beta-PdH: calculated and measured properties

Cohesive energy. Measurements give 3.29 eV per atom. Calculations give 2.94 eV/atom with the RPA on formation and cohesion (on PBEsol's orbitals), 3.47 eV/atom with r2SCAN+rVV10, 2.95 eV/atom with the RPA on formation and cohesion (on PBE's orbitals), 3.28 eV/atom with r2SCAN and 3.05 eV/atom with PBE.

Lattice constant a. Experiment gives 4.09 Å (powder, 77 K) and 4.1 Å (NaCl type, approximate value). Calculations give 4.102 Å with r2SCAN, 4.091 Å with r2SCANh, 4.167 Å with B3LYP, 4.132 Å with PBE, 4.081 Å with OFR2, 4.082 Å with MS2, 4.072 Å with PBEsol, 4.216 Å with BLYP, 4.093 Å with PBE0, 4.029 Å with HSE06+D3, 4.04 Å with LDA, 4.087 Å with SCAN, 4.078 Å with PBE+D3 and 4.091 Å with HSE06.

Debye temperature. In the lab it is 220 K. Calculations give 315 K with r2SCAN.

Bulk modulus. Measurements give 130 GPa (298 K, DAC XRD compression), 147 GPa (X-ray diffraction to 100 GPa) and 159 GPa (X-ray diffraction to 100 GPa). Calculations give 220 GPa with LDA, 188 GPa with HSE06, 164 GPa with revPBE, 188 GPa with r2SCAN, 191 GPa with r2SCANh, 199 GPa with MS2, 197 GPa with vdW-DF-cx, 175 GPa with PBE, 195 GPa with SCAN, 166 GPa with rVV10, 192 GPa with PBE+D3, 188 GPa with PBE0, 204 GPa with AM05 and 159 GPa with RPBE.

Superconducting temperature. Measurements give 9 K (approximate, H/Pd about 1), 8.8 K and 9.1 K. Calculations give 36.6 K with isotropic Eliashberg theory in PBEsol and 37.9 K with anisotropic Eliashberg theory in PBEsol.

Band gap. In the lab it is 0 eV (a metal, no gap). Calculations give 0.00 eV with WC, 0.00 eV with r2SCAN, 0.00 eV with PBE, 0.00 eV with r2SCAN+rVV10, 0.00 eV with AM05 and 0.00 eV with PBEsol.